Simulation summary

Crystal	Symmetry	Case	Theory	Remark	Result	experimental value
BiSSbSe$_{2}$	Cm	-	HSE06+D3(BJ)	-	theoretical energy gap 0.83 eV	-
Ca$_{2}$MgNP	P4/mmm	-	WC	-	average volume per atom 18.4 Å3/atom	-
NiAu	P4/nmm	-	PET-OMat-S (machine-learned potential)	-	average volume per atom 14.3 Å3/atom	-
ordered K$_{0.5}$Li$_{0.5}$CuBr$_{2}$	I222	-	evGW0@r2SCAN	-	theoretical E$_{g}$^dir 4.743 eV	-
CoFeSiV	F$\bar{4}$3m	-	HSE06	doubtful	net spin moment 0.50 μ_B/atom	CoFeSiV (alloy, Fm-3m): saturation moment per atom = 0.525 μB (film, 10 K, saturation magnetisation)
Bi$_{2}$SSn$_{2}$Te$_{4}$	P$\bar{3}$m1	-	r2SCAN+rVV10	without LO-TO splitting	highest Γ-point phonon frequency 190 cm⁻¹	-
NbRu$_{2}$Ta$_{2}$W	Cmmm	-	PBEsol	-	average volume per atom 15.8 Å3/atom	-
AuCaSiZn$_{2}$	I4mm	-3.6% uniaxial strain along [100], other dimensions held	HSE06	without LO-TO splitting	highest Γ-point phonon frequency 346 cm⁻¹	-
ZnO	I4/m	-	r2SCAN	without LO-TO splitting	highest Γ-point phonon frequency 655 cm⁻¹	ZnO (P63mc): highest zone-centre phonon = 551.7 cm⁻¹ (single crystal, 10 K, inelastic neutron scattering)
CHf$_{2}$N	Pmma	-	r2SCAN	-	formation energy -1.39 eV atom⁻¹	-
AlPdRhZn	P4mm	+1.5% uniaxial strain along [110]	rVV10	-	theoretical energy gap 0.00 eV	-
Ir$_{2}$Pb$_{3}$Sn	Pn$\bar{3}$m	+1.5% shear strain between [001] and [110]	HSE06	doubtful: the cell may not be fully relaxed	total energy per atom referenced to zero strain -0.508 meV per atom; shear stress 0.012 GPa	-
O$_{3}$SnTi	P2$_{1}$/m	+2.4% biaxial strain in the (010) plane, other dimensions held	rVV10	-	theoretical E$_{g}$^dir 2.386 eV	-
IrO$_{4}$Ru	Cmmm	1 + 1 superlattice	LDA	-	DOS within ~0.4 eV of E$_{F}$ 0.476 states/eV per atom	-
Mo$_{2}$S$_{5}$TeW	Cm	-	PBEsol+DMFT	-	theoretical energy gap 0.93 eV	-
IMgNaTe	P3m1	-	RPA@r2SCAN	-	formation energy -1.33 eV atom⁻¹	-
Mo$_{2}$N	P6$_{3}$/mmc	-	HSE06	-	lowest optical phonon frequency at Γ (imaginary shown as negative) -47.80 cm⁻¹	-
CPd$_{2}$V$_{2}$	R$\bar{3}$m	-	r2SCAN+D3(BJ)-ATM	-	DOS within ~0.2 eV of E$_{F}$ 0.968 states/eV per atom	-
KIrO2	P63/mmc	-	r2SCAN	-	lowest optical phonon frequency at Γ (imaginary shown as negative) 52.21 cm⁻¹; average κ$_{L}$ at 300 K 47.47 W/m-K; κ$_{L}$ perpendicular to c at 300 K 68.28 W/m-K; c-axis lattice thermal conductivity at 300 K 5.827 W/m-K; mean κ$_{lat}$ of the monoisotopic crystal at T = 300 K 50.89 W/m-K	-
In$_{2}$Te$_{5}$(I)	-	-	BEEF-vdW	-	formation energy -0.23 eV atom⁻¹	In2Te5 (phase not stated): formation enthalpy = -191.7 kJ/mol
HfAs2O6F2	P-3m1	-	HSE06+BSE	-	binding energy E$_{b}$ of the lowest-energy direct exciton 1.500 eV; optical gap (lowest bright exciton) 4.888 eV; index of refraction at 589 nm (excitons included) 1.732	-
Br$_{4}$InK$_{3}$	I4/mmm	+3.6% biaxial strain in the (001) plane	r2SCAN	-	out-of-plane strain normal to (001) -0.978 %	-
Ba$_{2}$O$_{9}$V$_{3}$	P2$_{1}$	-	r2SCAN	-	maximum atom-resolved spin moment 0.769 μB	-
Na4H2O2BrCl	Pm	-	LDA	doubtful	harmonic mean of the directional hole effective masses 1.019 m_e	-
BRh$_{2}$RuZr	P4/mmm	-	MACE-MPA-0 (machine-learned potential)	-	elastic stiffness coefficient c$_{44}$ 93.46 GPa; ν$_{VRH}$ 0.306; longitudinal wave velocity of the polycrystalline aggregate 6.162 km/s; isotropic aggregate V$_{S}$ 3.255 km/s; Θ$_{D}$ (elastic) 448.8 K	-
BeCd$_{5}$Se$_{2}$Te$_{4}$	P3m1	-	PET-OMat-S (machine-learned potential)	-	bulk modulus B$_{0}$ 39 GPa	-
Al$_{2}$As$_{4}$Sr$_{3}$	C2/c	+1.5% biaxial strain in the (100) plane	r2SCAN	-	total energy per atom referenced to zero strain 3.605 meV per atom; mean in-plane stress (negative in compression) 1.369 GPa	-
AcHNaSb	P$\bar{6}$m2	+2% uniaxial strain along [0001]	PBEsol	without LO-TO splitting	highest Γ-point phonon frequency 818 cm⁻¹	-
Mg$_{3}$N$_{2}$	R$\bar{3}$c	+1% uniaxial strain along [0001], other dimensions held	HSE06	-	theoretical E$_{g}$^dir 2.274 eV	unstrained Mg3N2 (Ia-3): band gap = 2.8 eV
MgV2S6	C2/m	-1.5% biaxial strain in the (001) plane	r2SCAN	-	a 11.62 angstrom; b 4.131 angstrom; unit cell dimension c 8.610 angstrom; density 2.595 g/cc; mean nearest-neighbour (NN) spacing 2.189 angstrom; minimum first-shell distance around S 2.062 angstrom	-
MgSnTe$_{2}$	P3m1	-	SCAN	-	harmonic mean of the directional hole effective masses 0.596 m_e	-
Co$_{3}$Ir$_{5}$	P4/mmm	-	r2SCAN+rVV10	-	average volume per atom 12.9 Å3/atom	-